{"compound": "Zr3CN", "space_group": "R3c", "system": "S substituting for C, 1 in 6", "method": "PBE", "density of states within about 0.4 eV of the Fermi level [states/eV per atom]": 0.575}
{"compound": "(11-20) LiScS2 surface", "space_group": "P-6m2", "system": "t_film = 8.7 Å", "method": "PBE", "ionization energy [eV]": 5.10}
{"compound": "InGa4AlP6", "space_group": "P3m1", "system": "neutral Al-on-P antisite (site 2 of 6), 36-atom cell", "method": "r2SCAN", "remark": "doubtful", "net spin moment of the cell [μB]": 0.250, "largest spin moment on one atom [μB]": 0.022}
{"compound": "WSTe", "space_group": "P-6m2", "system": "As substituting for S, 1 in 8", "method": "LDA", "remark": "doubtful: it includes the strain energy of another functional's geometry", "substitution energy [eV]": 1.56}
{"compound": "(11-20) ordered Ga0.5Al0.5N surface", "space_group": "R-3m", "system": "t_film = 7.3 Å", "method": "PBEsol", "work function [eV]": 4.69}
{"compound": "Ge2BiSbTe5", "space_group": "Cm", "method": "HSE06", "calculated smallest direct gap [eV]": 0.338}
{"compound": "(010) Hg2ZnTe3 surface", "space_group": "Imm2", "system": "t_film = 20.0 Å", "method": "LDA", "ionization energy [eV]": 5.01}
{"compound": "LiNiAl2", "space_group": "Fm-3m", "system": "neutral missing nickel atom, periodic cell with 32 atoms", "method": "PBE", "density of states within about 0.4 eV of the Fermi level [states/eV per atom]": 0.251}
{"compound": "Y2Re4SiGeC2", "space_group": "Amm2", "method": "r²SCAN+rVV10", "density of states within about 0.4 eV of the Fermi level [states/eV per atom]": 0.497}
{"compound": "SnSi3CGe3", "space_group": "Pm", "method": "LDA", "bulk modulus [GPa]": 87}
{"compound": "SrCdGeTe4", "system": "film with its surfaces parallel to the (100) planes, ~13 Å thick, indexed on the ordered crystal's axes", "method": "PBE", "ionization energy [eV]": 5.41}
{"compound": "ordered ScIn0.5Ga0.5O3", "space_group": "R3", "system": "germanium substitutional on gallium, 1 in every 4 substituted", "method": "PBEsol", "substitution energy [eV]": 2.23}
{"compound": "ordered Cs0.75Rb0.25H", "space_group": "Pm-3m", "method": "PBEsol", "static dielectric constant": 11.1}
{"compound": "(001) Mg2AgSn2 surface", "space_group": "I4_1/amd", "system": "t_film = 10.5 Å", "method": "PBEsol", "surface energy [J/m2]": 0.59}
{"compound": "berndtite (tin(IV) sulfide)", "space_group": "P-3m1", "system": "2D sheet, 2 monolayers", "method": "LDA", "electron affinity [eV]": 5.53, "observed": "SnS2 (P-3m1): electron affinity 4.2 eV"}
{"compound": "t-tellurium", "method": "PBE", "volume [Å³/atom]": 34.6, "observed": "volume 33.94 Å³/atom (diffraction)"}
{"compound": "Si3C", "space_group": "Pmn21", "system": "(100) surface, 6.7 Å film", "method": "PBEsol", "electron affinity [eV]": 4.62}
{"compound": "wurtzite magnesium telluride", "space_group": "P6_3mc", "system": "aluminum substitutional on magnesium, 1 in every 18 substituted", "method": "PBE", "substitution energy [eV]": 2.12}
{"compound": "NaCrSe2", "space_group": "R-3m", "system": "(11-20) surface, 7.6 Å film", "method": "SevenNet-0 (machine-learned potential)", "surface energy [J/m2]": 0.54}
{"compound": "In2NP", "space_group": "P3m1", "system": "(11-20) surface, 5.7 Å film", "method": "PBEsol", "calculated band gap [eV]": 0.59}
{"compound": "AlIn2GaO6", "space_group": "R3", "method": "r2SCAN", "remark": "doubtful: it includes the strain energy of another functional's geometry", "formation energy [eV/atom]": -2.23}
{"compound": "ordered Sn0.75Si0.25C", "space_group": "P-43m", "method": "PBE", "volume [Å³/atom]": 14.7}
{"compound": "NaSbSSe", "space_group": "R3m", "method": "PET-OMat-S (machine-learned potential)", "remark": "without LO-TO splitting", "highest zone-center phonon frequency [cm-1]": 222}
{"compound": "Ti3Ta3Ru4Cu2", "space_group": "P-3m1", "method": "PBEsol", "density of states within about 0.4 eV of the Fermi level [states/eV per atom]": 0.599}